Calculated properties

Within r²SCAN+rVV10, a configurationally random alloy of Cd₀.₂₅₇Pb₀.₇₄₃Se (No. 225) is found to have a mixing energy of 14.3 meV/atom, an interaction parameter of 0.149 eV per shared site, a density of 7.97 g/cm³ and a volume above Vegard's law of 0.3 %.
Within r²SCAN with HSE06 band edges, O at the N position (ON) in chalcopyrite BeGeN₂ (at the chemical potentials of the host's decomposition phases) is found to have a formation energy with Fermi level in mid gap of 1.69 eV.
A configurationally random alloy of Sn₀.₈₇₅V₀.₁₂₅O₂ (No. 65) was studied in r²SCAN+U (remark: The cell didn't keep the structure that is given, since the atoms of one kind of site moved 0.13 Å together, so its values are those of a distorted form), where its formation energy equals -2.0 eV per atom.
A (010) slab of monoclinic Ba₄Fe₃Se₁₀ (No. 14) (Se-terminated, with a half-occupied layer of Fe, Se, Se, Ba, Ba and Fe beneath) was studied in r²SCAN+rVV10, where its surface energy equals 0.6 J/m².
Within HSE06, migration of the Zn interstitial in hexagonal molybdenum disulfide (No. 194) (bulk 2H, 2+ charge state) is found to have a migration barrier (within the (0 0 1) plane) of 0.44 eV.
Within r2SCAN, a (100) slab of tetragonal NbRhIr₂ (No. 123) (NbIr-terminated, with RhIr beneath) is found to have a work function of 5.0 eV.
Within r²SCAN with HSE06 band edges, Be on B's site in Li4Ca(BO3)2 (Pnnm) is found to have a zero phonon line (electron capture at charge 0) of 5.18 eV, a relaxation energy (electron capture at charge 0) of 1.11 eV, a mean phonon energy (electron capture at charge 0) of 79 meV, a lower bound on the Huang Rhys factor (electron capture at charge 0) of 14.0, a classical barrier to nonradiative capture (electron capture at charge 0) of 3.71 eV and an emission peak if radiative (electron capture at charge 0) of 4.07 eV.
A (0001) slab of 2H-niobium diselenide (Se-terminated, with Nb beneath) was studied in r²SCAN+rVV10, where its outer atoms move out from slab middle (Se) equals 0.01 Å.
The La–Al complex (LaZr–AlZr) in monoclinic HZO (No. 7) (modeled as an ordered alloy) was studied in PBE0, where its binding energy (positive if they attract) (Al_Zr(-1) + La_Zr(-1) → Al_Zr–La_Zr(-2)) equals 0.16 eV.
Within r²SCAN+U, the (001) surface of BaMoOF4 (Pbcm) (ending in O over F, from the bulk band edges) is found to have an ionization potential of 6.1 eV.
Within HSE06, the vacancy–Sr complex (VO–SrHf) in monoclinic hafnium oxide is found to have a binding energy (positive if they attract) (Sr_Hf(-2) + v_O(+2) → Sr_Hf–v_O(0)) of 1.98 eV, a binding energy (positive if they attract) (Sr_Hf(-2) + v_O(+1) → Sr_Hf–v_O(-1)) of 1.26 eV and a binding energy (positive if they attract) (Sr_Hf(-2) + v_O(0) → Sr_Hf–v_O(-2)) of 0.35 eV.
A native O interstitial (Oᵢ) in LiNbO3-type zinc metatitanate was studied in r²SCAN with HSE06 band edges, where its zero phonon line (electron capture at charge -1) equals 2.54 eV, its relaxation energy (electron capture at charge -1) equals 1.34 eV, its mean phonon energy (electron capture at charge -1) equals 67 meV, its lower bound on the Huang Rhys factor (electron capture at charge -1) equals 20.0, its classical barrier to nonradiative capture (electron capture at charge -1) equals 0.27 eV and its emission peak if radiative (electron capture at charge -1) equals 1.19 eV.
Within r²SCAN with HSE06 band edges, a native Zn interstitial (Znᵢ) in tetragonal zinc cyanamide (No. 122) (remark: further charges may be stable) is found to have a transition level above valence band (+2/0) of 2.71 eV and a transition level below conduction band (+2/0) of 2.19 eV.
Within r²SCAN with HSE06 band edges, Cr at the Li position (CrLi) in orthorhombic lithium orthothioborate (No. 62) (Wyckoff position 8d at (0.17, 0.51, 0.6), chemical potential limit that minimizes the defect formation energy) (remark: further charges may be stable) is found to have a formation energy with Fermi level at valence band top (charge +2) of -0.83 eV, a formation energy with Fermi level at valence band top (charge +1) of 0.04 eV, a formation energy with Fermi level at valence band top (charge 0) of 2.30 eV and a formation energy with Fermi level at valence band top (charge -1) of 6.02 eV.
Within r2SCAN, a (001) slab of triclinic CuNbO₃F (No. 2) (O-terminated, with F beneath) is found to have an outer atoms move out from slab middle (O) of -0.01 Å.
BaS3 (P21212) was studied in r²SCAN+rVV10, where its volume equals 27 Å³ per atom. Experimentally, it has a volume of 24.16 Å³/atom (diffraction).
Within HSE06, a (010) slab of triclinic Sc₂V₂O₇ (No. 2) (O-terminated, with O, Sc, V, O and O beneath, from the bulk band edges) is found to have an ionization potential of 5.5 eV.
Si at the vanadium position (Si(V)) in orthorhombic AgVO₃·H₂O (No. 62) was studied in HSE06 (remark: further charges may be stable), where its transition level above valence band (0/-1) equals 0.94 eV and its transition level below conduction band (0/-1) equals 2.40 eV.
AgSnH2F8 (P-1) was studied in HSE06, where its calculated layer band gap equals 3.26 eV.
Within r2SCAN, a (010) slab of double perovskite La₂MgIrO₆ (terminated by a half-occupied layer of O, with a half-occupied layer of O, La, O, MgIr, O, La and 2 O beneath) is found to have a moment within spheres of topmost atoms (Ir) of 0.66 μB.
A neutral Se vacancy (VSe) in cubic HgCd₃Se₄ (No. 215) (Se-rich regime) was studied in r²SCAN+rVV10, where its formation energy equals 2.3 eV.
Within HSE06, a (100) slab of tetragonal Cs₃CoCl₅ (No. 140) (Cs-terminated, with 2 Cl beneath, from the bulk band edges) is found to have an ionization potential of 6.6 eV.
Within HSE06, the N–In complex (Nᵢ–In(Ga)) in gallium nitride (remark: In_Ga–N_i(-1) is lower with its parts further apart) is found to have a transition level above valence band (0/-1) of 2.67 eV and a transition level below conduction band (0/-1) of 0.53 eV.
Al at the Zn position (AlZn) in tetragonal MgHgZn₂Se₄ (No. 121) was studied in HSE06, where its transition level above valence band (+1/0) equals 1.96 eV and its transition level below conduction band (+1/0) equals 0.02 eV.